r2SCAN run on molybdenum triboride in R-3m finished: ρ = 5.829 g cm⁻³, mean nearest-neighbor separation = 1.871 Å, lattice parameter a = 5.205 Å, c-axis lattice parameter = 9.353 Å, mean distance d_avg of the 12 nearest atoms from the Mo site = 2.334 Å
DD-r2SCANH run on Ag1 Ba1 Cu1 Ge1 S3 Se1 in P1 finished: theoretical minimum direct band gap = 1.974 eV
BLYP+D3 run on monoclinic Ba2BiSbO6, +3% strain along [100], no Poisson relaxation finished: E_strain = 7.777 meV atom⁻¹, uniaxial stress (+ tensile, − compressive) = 4.700 GPa
PBEsol run on Ga2 S1 Te3 Zn1 in P1 finished: hole eff. mass (directional harmonic avg.) = 0.249 mₑ, shear modulus (VRH average) = 22.32 GPa, polycrystalline Young's modulus (Hill) = 55.67 GPa, frequency of the highest optical mode at Γ in the computed cell = 309.2 cm⁻¹, ν (Hill average) = 0.247, polycrystalline longitudinal elastic wave velocity vl = 3.516 km s⁻¹
HSE06 run on Na3 O8 P2 Sc1 in C2/m finished: theoretical minimum direct band gap = 6.337 eV
LDA run on As1 In6 N1 P4 in R3, (0001) plane strained biaxially by +2% finished: E_strain = 8.571 meV atom⁻¹, average in-plane stress (tensile positive) = 2.833 GPa
HSE06 run on NbNiAl2 in Pmmn (remark: doubtful: it includes the strain energy of another functional's geometry) finished: formation energy = -0.40 eV per atom
SevenNet-l3i5 (machine-learned potential) run on Hg3 Mg1 S2 Te2 in Pm, (001) plane strained biaxially by -0.8% finished: wavenumber of the lowest-lying optical phonon at the Brillouin zone centre (negative if imaginary) = 12.42 cm⁻¹
AM05 run on magnesium orthostannate in Pbam finished: theoretical electronic band gap = 3.06 eV
LDA run on Al2 As1 Cu1 S2 in I-4m2 finished: wavenumber of the lowest-lying optical phonon at the Brillouin zone centre (negative if imaginary) = 74.54 cm⁻¹
HSE06+D3(BJ) run on molybdenum dioxide in R3m finished: theoretical minimum direct band gap = 2.276 eV
r2SCAN run on Al5 As3 Sb2 in Imm2 finished: hole eff. mass (directional harmonic avg.) = 0.314 mₑ
r2SCAN run on Ag1 Al6 Cu1 Nb4 in C2/m (remark: without LO-TO splitting) finished: highest-frequency Γ mode without LO–TO splitting = 361 cm⁻¹
r2SCAN run on Ag1 Au1 Rb2 Te2 in P-6m2 finished: volume = 34.2 Å³ per atom
r2SCAN run on Sr2MnCdO2Se2 in Cm finished: volume = 22.2 Å³ per atom
LDA run on Ba1 Nb1 O6 Ta1 in Cm, +1.5% strain along [001], no Poisson relaxation finished: theoretical minimum direct band gap = 3.583 eV
CHGNet 0.3.0 (machine-learned potential) run on β-MgAgSb in P4/nmm, +0.75% biaxial strain in the (100) plane finished: E_strain = 0.335 meV atom⁻¹, average in-plane stress (tensile positive) = 0.309 GPa
LDA run on Ag1 H2 N1 in P-42_1m finished: wavenumber of the lowest-lying optical phonon at the Brillouin zone centre (negative if imaginary) = -190.0 cm⁻¹
rVV10 run on C2 Cl1 N1 O1 in P-1, under 1.5 GPa finished: volume = 15.2 Å³ per atom
PBEsol run on C1 Ga1 V2 in R-3m finished: theoretical electronic band gap = 0.00 eV
SevenNet-0 (machine-learned potential) run on Co1 Ir1 Ru1 W1 in Pmmm finished: volume = 13.7 Å³ per atom
TM run on O8 Sc3 Y1 in Cm (remark: doubtful: it includes the strain energy of another functional's geometry) finished: formation energy = -3.01 eV per atom
r2SCAN run on As2 Ti1 Zr1 in R-3m finished: ab-plane ρ × λ = 11.59 10⁻¹⁶ Ω m², ρλ along the c-axis = 12.53 10⁻¹⁶ Ω m²
r2SCAN run on As1 H1 K1 Na1 in P3m1 (remark: without LO-TO splitting) finished: highest-frequency Γ mode without LO–TO splitting = 1984 cm⁻¹
r2SCAN run on Al1 As4 Ga3 Mg4 O4 in P1 finished: hole eff. mass (directional harmonic avg.) = 1.791 mₑ, frequency of the highest optical mode at Γ in the computed cell = 604.1 cm⁻¹, mixing enthalpy with respect to Pca21 MgGaAsO and Pca21 MgAlAsO = 0.520 meV atom⁻¹
r2SCAN+D3(BJ) run on zinc blende beryllium selenide in F-43m (remark: without LO-TO splitting) finished: highest-frequency Γ mode without LO–TO splitting = 505 cm⁻¹; vs experimental value: BeSe (F-43m): highest zone-centre phonon 501 cm⁻¹ (film, Raman scattering)
rev-vdW-DF2 run on Al2 Ga2 P3 Sb1 in R3m finished: volume = 23.0 Å³ per atom
r2SCAN run on Ge1 Mo1 Si3 W1 in Cm finished: lattice parameter a = 8.532 Å, lattice constant b = 3.237 Å, c-axis lattice parameter = 6.476 Å, ρ = 8.760 g cm⁻³, mean nearest-neighbor separation = 2.596 Å, β (conventional cell) = 112.2 °
r2SCAN+rVV10 run on Al1 Ca3 In2 in Cmmm, using the Ca3In2Sn cell parameters finished: near-Fermi-level density of states (DOS, window half-width ≈ 0.2 eV) = 0.423 states/eV per atom
PBEsol+D3 run on Hg3 Se7 Zn4 in I-4m2 finished: volume = 24.7 Å³ per atom
rVV10 run on ZrAs2O6F2 in P-3m1, at 4 GPa finished: theoretical electronic band gap = 3.23 eV
HSE06 run on O6 Pb1 Sn1 Sr2 in P2_1/c, under 4 GPa finished: first-shell Sn bond distance (max.) = 2.053 Å, ΔV/V0 = -2.564 %